Computed values

ordered Hg0.2Cd0.8Te [R3m, No. 160] by r2SCAN+rVV10 => calculated least direct gap 0.62 eV, calculated band gap with spin-orbit coupling 0.37 eV; vs measured: Hg0.2Cd0.8Te (alloy, F-43m): band gap 1.05 eV (300 K, optical transmission)